At the r2SCAN+U level, LuCuO2 (P63/mmc, hexagonal) (temperature: 300) shows a c-axis lattice thermal conductivity at 300 K from the Boltzmann transport equation with r2SCAN+U of 23.91 W/m-K.
According to r2SCAN+U, BaCu6O4 (I4122, tetragonal) (temperature: 300) has a c-axis lattice thermal conductivity at 300 K from the Boltzmann transport equation with r2SCAN+U of 1.48 W/m-K.
According to r2SCAN+U, PtTiO4 (Cmmm, orthorhombic) (temperature: 300) has a c-axis lattice thermal conductivity at 300 K from the Boltzmann transport equation with r2SCAN+U of 48.72 W/m-K.
At the r2SCAN+U level, BaNiO3 (Pnma) (temperature: 300) shows a c-axis lattice thermal conductivity at 300 K from the Boltzmann transport equation with r2SCAN+U of 3.09 W/m-K.
According to r2SCAN+U, strontium tungstate (SrWO4) (Ia-3d, cubic) (temperature: 300) has a c-axis lattice thermal conductivity at 300 K from the Boltzmann transport equation with r2SCAN+U of 0.91 W/m-K. As measured, SrWO4 (I41/a) has a thermal conductivity of 2.948 W/(m K) (along c, 303.15 K, laser flash diffusivity with DSC specific heat).
At the r2SCAN+U level, CsCu3O2 (P-3m1, trigonal) (temperature: 300) shows a c-axis lattice thermal conductivity at 300 K from the Boltzmann transport equation with r2SCAN+U of 0.49 W/m-K.
At the r2SCAN+U level, Tl4Ni3PdO14 (R-3m, rhombohedral) (temperature: 300) shows a c-axis lattice thermal conductivity at 300 K from the Boltzmann transport equation with r2SCAN+U of 4.56 W/m-K.